When SiCO₄ in C222₁ is calculated with SevenNet-0+D3(BJ) (machine-learned potential) (remark: without LO-TO splitting), the top zone-centre optical mode is 1141 cm^-1. When PdTeSe (010) in C2/m (4.0 Å slab) is calculated with RPBE, the E_vac − EF is 4.3 eV. When SnPtMn (F-43m) is measured, a = 6.25 Å (cubic half-Heusler, 300 K, powder XRD). We ran DFT (PBEsol) on C1b SnPtMn and found that its cell parameter a is 6.119 angstrom. When WNbTa₄C₂N₄ in Imm2 is calculated with PET-OMAD-S (machine-learned potential), the atomic volume is 11 Å^3/atom. We ran MACE-MPA-0 (machine-learned potential) on a neutral V_Sc center (site 2 of 3) in Sc₅YN₆ in P3̄m1 (36-atom cell, μi = μi(pure element)) and found that its ΔEf is 8.1 eV. When a Se_As center (site 3 of 4) in Ga₃PAs₂ in P3m1 (dopant: Se, 8.33%) is calculated with DFT-LDA, the cell parameter a is 3.945 angstrom, the cell length c is 19.13 angstrom, the mean dopant-site bond length (CN = 4) is 2.515 angstrom and the relative change in mean atomic volume is 1.156 %. When Ru substituting for Ir in IrCuAl4 in I422 (1 in 4) is calculated with DFT (PBEsol), the substitution energy is 0.6 eV. When a (110) thin film of VIr (approx. thickness 8 Å, Rh instead of the outermost Ir) is calculated with DFT (PBE), the electronic density of states near the Fermi level (within about 0.2 eV) is 1.240 states/eV per atom and the maximum local spin moment is 0.001 μB. When Pt₂YSi₂ (100) in P4/nmm (4.2 Å slab) is calculated with PET-MAD-S 1.6 (machine-learned potential), the surface formation energy is 1.4 J m-2. When wurtzite cadmium telluride (112̄0) (13.8 Å slab) is calculated with DFT-LDA (remark: doubtful: it includes the strain energy of another functional's geometry), the surface formation energy is 0.3 J m-2. When Ge₂BiSb₃Te₅Se₃ in Cm is calculated with optB88-vdW (remark: doubtful: it includes the strain energy of another functional's geometry), the ΔHf is -0.1 eV per atom. When MoTiN (110) in Imma (4.5 Å slab) is calculated with DFT-LDA, the E_vac − EF is 3.4 eV.